transition-state theory on r2SCAN+rVV10 predicts that bis(hexafluoroacetylacetonato)copper adsorbed on clean Cu(111) (1.48 nm² cell, gas at 10 Pa) (remark: a lower, reacted state exists; the adsorbed molecule has a nearly broken bond) has a log10 of the equilibrium fractional coverage by the intact molecule, ignoring reactions (250 °C) of 0.0.
DFT-PBEsol gives WC-type molybdenum monocarbide a lattice constant a of 2.892 Å and a lattice constant c of 2.805 Å. Measurements on MoC (P-6m2) find a = 2.901, c = 2.786 Å (hexagonal, diffraction database reference).